With PBEsol, we obtain for AlHfInZr (No. 99) a lowest optical phonon frequency at Γ (imaginary shown as negative) of 91.19 cm⁻¹, a ρ_ph(300 K) in the ab plane of 16.69 μΩ cm, a ρ_ph(300 K) along c of 67.47 μΩ cm, an e-ph coupling constant of 0.467 and a mean free path of electrons at 300 K of 5.636 nm.
With HSE12s, we obtain for MoNiRu₂ (No. 123) a lowest optical phonon frequency at Γ (imaginary shown as negative) of 111.0 cm⁻¹.
With r2SCAN, we obtain for Co₂LaSi₂Zr (No. 164) an E_form of -0.64 eV atom⁻¹.
Calculations on Se₃SnSr₂ (No. 164) with MACE-MPA-0 (machine-learned potential) (remark: without LO-TO splitting) yield an ω_max(Γ) of 183 cm⁻¹.
Calculations on zinc-blende TeZn (-1% (001) biaxial strain) with r2SCAN (remark: without LO-TO splitting) yield an ω_max(Γ) of 180 cm⁻¹. As measured, unstrained TeZn (zinc blende, F-43m) has a highest zone-centre phonon of 177 cm⁻¹ (single crystal, 300 K, off-resonance Raman).
With HSE06, we obtain for Al₂NiRuTi₂ (No. 187) a density of states N(E) averaged over approximately E_F ± 0.2 eV of 0.501 states/eV per atom.
Calculations on As₃F₄O₄Sb (No. 1) with WC yield an electron effective mass of 1.09 m_e.
Calculations on PtRh (No. 129) with r2SCAN yield a ρ of 17.04 g/cm^3, an avg. NN distance r_NN of 2.685 Å, a length of lattice vector a of 2.730 Å, a lattice constant c of 7.790 Å and an average Rh-site bond length (12 nearest neighbors) of 2.707 Å.